Calculated properties

Ba2 La1 S3 (space group P-3m1), in the Ca2LaS3 lattice by PET-OMat-S (machine-learned potential) (remark: without LO-TO splitting) -> highest optical phonon frequency at Γ 308 1/cm
K1 Li1 Na1 Se4 V1 (space group I-4) by r²SCAN+D3(BJ) (remark: without LO-TO splitting) -> highest optical phonon frequency at Γ 372 1/cm
Au1 In4 Ni3 (space group Im-3m) by HSE06 (remark: without LO-TO splitting) -> highest optical phonon frequency at Γ 196 1/cm
Cl1 Sc1 Se1 (space group F-43m) by vdW-DF-C09 (remark: without LO-TO splitting) -> highest optical phonon frequency at Γ 196 1/cm
thortveitite (Sc2Si2O7) (space group C2/m), -3% biaxial strain in the (100) plane by r²SCAN (remark: without LO-TO splitting) -> highest optical phonon frequency at Γ 1155 1/cm
Ge2 Ni2 Pd1 Ru1 (space group P4mm) by PBEsol (remark: without LO-TO splitting) -> highest optical phonon frequency at Γ 300 1/cm
YInN2 (space group I41/amd) by PBEsol (remark: without LO-TO splitting) -> highest optical phonon frequency at Γ 494 1/cm
Ag1 Be1 O4 V1 (space group I-4) by SevenNet-l3i5 (machine-learned potential) (remark: without LO-TO splitting) -> highest optical phonon frequency at Γ 829 1/cm
ilmenite lithium niobate, applied [1-100]–[11-20] shear of +4.5% by HSE06 (remark: without LO-TO splitting) -> highest optical phonon frequency at Γ 812 1/cm [measured: unstrained LiNbO3 (R-3): highest zone-centre phonon 738 cm⁻¹ (powder, Raman scattering)]
Al1 As1 In4 P4 (space group Imm2) by r²SCAN (remark: without LO-TO splitting) -> highest optical phonon frequency at Γ 395 1/cm
S4 Se6 Sn4 Ti1 (space group P3m1), (0001)-plane biaxial strain: +0.75% by r²SCAN+D3(BJ) (remark: without LO-TO splitting) -> highest optical phonon frequency at Γ 333 1/cm
magnesium orthosilicate (space group P-3m1), +2.4% uniaxial strain parallel to [1-100] by r²SCAN (remark: without LO-TO splitting) -> highest optical phonon frequency at Γ 980 1/cm [measured: unstrained Mg2SiO4 (spinel, Fd-3m): highest zone-centre phonon 837 cm⁻¹ (powder, micro-Raman)]
Al5 As6 In2 Sb1 (space group R3m), (0001)-plane biaxial strain: -1.5% by PBEsol (remark: without LO-TO splitting) -> highest optical phonon frequency at Γ 368 1/cm
Bi1 Ca3 Pb6 Sb2 (space group C2/m) by PBEsol (remark: without LO-TO splitting) -> highest optical phonon frequency at Γ 163 1/cm
N3 Ti2 Y1 (space group I4/mmm), at p = 4.5 GPa by HSE06 (remark: without LO-TO splitting) -> highest optical phonon frequency at Γ 623 1/cm
Ba1 Ca1 F4 (space group I4_1/amd), in the SrCaF4 lattice by r²SCAN (remark: without LO-TO splitting) -> highest optical phonon frequency at Γ 426 1/cm
Al1 B1 N2 (space group P-4m2), at p = 10 GPa by PBEsol (remark: without LO-TO splitting) -> highest optical phonon frequency at Γ 970 1/cm
CaCoGeSi2 (space group I4mm) by PET-OMat-S (machine-learned potential) (remark: without LO-TO splitting) -> highest optical phonon frequency at Γ 373 1/cm
Al2 Ga1 In1 Sb4 (space group P-42m) by r²SCAN (remark: without LO-TO splitting) -> highest optical phonon frequency at Γ 318 1/cm
B20 PtAl, +1.6% biaxial strain parallel to (111), zero out-of-plane strain by PBEsol (remark: without LO-TO splitting) -> highest optical phonon frequency at Γ 327 1/cm
Al4 As5 B1 (space group R3m) by PBEsol (remark: without LO-TO splitting) -> highest optical phonon frequency at Γ 624 1/cm
WMoVC3 (space group P-6) by HSE06 (remark: without LO-TO splitting) -> highest optical phonon frequency at Γ 684 1/cm
Rb1 Rh1 Te2 (space group R-3m) by PBEsol (remark: without LO-TO splitting) -> highest optical phonon frequency at Γ 198 1/cm
wurtzite MgTe (space group P63mc), -1.5% biaxial strain in the (0001) plane by HSE12s (remark: without LO-TO splitting) -> highest optical phonon frequency at Γ 274 1/cm